| crystal | symmetry | system | method | remark | result | lab value |
|---|---|---|---|---|---|---|
| wurtzite BeSe | - | +1.5% biaxial strain in the (0001) plane | GGA-PBEsol | - | frequency of the lowest Γ-point optical mode (negative values denote imaginary frequencies) 94.80 cm-1; ⟨ε∞⟩ 6.087 | unstrained BeSe (F-43m): electronic permittivity = 6.1 |
| S2 Sn1 | P42/mnm, tetragonal | - | PET-OMAD-S+D3(BJ) (machine-learned potential) | - | frequency of the lowest Γ-point optical mode (negative values denote imaginary frequencies) -72.59 cm-1 | - |
| LaSc2S4I | P4/mmm | - | PET-MAD-S 1.6 (machine-learned potential) | - | frequency of the lowest Γ-point optical mode (negative values denote imaginary frequencies) -33.09 cm-1 | - |
| Ge4 Si3 Sn1 | Pmm2, orthorhombic | +2% biaxial strain in the (001) plane | GGA-PBE | - | frequency of the lowest Γ-point optical mode (negative values denote imaginary frequencies) 61.09 cm-1 | - |
| Fe2 Ni3 Pt3 | Pmmm, orthorhombic | - | PET-OMat-S (machine-learned potential) | - | frequency of the lowest Γ-point optical mode (negative values denote imaginary frequencies) 96.30 cm-1 | - |
| C2 Si1 Ti1 | P-4m2, tetragonal | - | PET-OMat-S (machine-learned potential) | - | frequency of the lowest Γ-point optical mode (negative values denote imaginary frequencies) 242.2 cm-1 | - |
| H2 Mn1 O2 | - | free-standing 2D crystal | GGA-PBEsol | doubtful | frequency of the lowest Γ-point optical mode (negative values denote imaginary frequencies) 200.5 cm-1 | - |
| Ga1 Te1 | - | free-standing 2D crystal, +3% biaxial strain in its plane | MACE-MPA-0+D3(BJ) (machine-learned potential) | - | frequency of the lowest Γ-point optical mode (negative values denote imaginary frequencies) 44.05 cm-1 | - |
| O6 Sn1 Sr2 Ta1 | P4/mmm, tetragonal | - | MACE-MPA-0 (machine-learned potential) | - | frequency of the lowest Γ-point optical mode (negative values denote imaginary frequencies) 11.19 cm-1 | - |
| tetragonal LiH2N | - | -4.5% biaxial strain in the (110) plane | r²SCAN+D4 | - | frequency of the lowest Γ-point optical mode (negative values denote imaginary frequencies) 70.81 cm-1; ⟨ε∞⟩ 2.675; static refractive index n(0) averaged over directions 1.635 | - |
| B2 N1 P1 | R3m, rhombohedral | - | GGA-PBEsol | - | frequency of the lowest Γ-point optical mode (negative values denote imaginary frequencies) 289.7 cm-1 | - |
| As2 Bi1 O10 Ta1 | Pm, monoclinic | - | MACE-MPA-0 (machine-learned potential) | - | frequency of the lowest Γ-point optical mode (negative values denote imaginary frequencies) -101.1 cm-1 | - |
| Al2 As1 Ga2 Sb3 | R3m, rhombohedral | - | PET-OMat-S (machine-learned potential) | - | frequency of the lowest Γ-point optical mode (negative values denote imaginary frequencies) 37.26 cm-1 | - |
| AlGaCO | R3m | at 5 GPa | r²SCAN | - | frequency of the lowest Γ-point optical mode (negative values denote imaginary frequencies) 154.1 cm-1 | - |
| Mo1 Se4 W1 | P-6m2, hexagonal | +1.6% biaxial strain in the (0001) plane | rev-vdW-DF2 | - | frequency of the lowest Γ-point optical mode (negative values denote imaginary frequencies) 23.98 cm-1 | - |
| Ge1 Se4 Sn1 | Cmmm, orthorhombic | - | GGA-PBEsol | - | frequency of the lowest Γ-point optical mode (negative values denote imaginary frequencies) -83.33 cm-1 | - |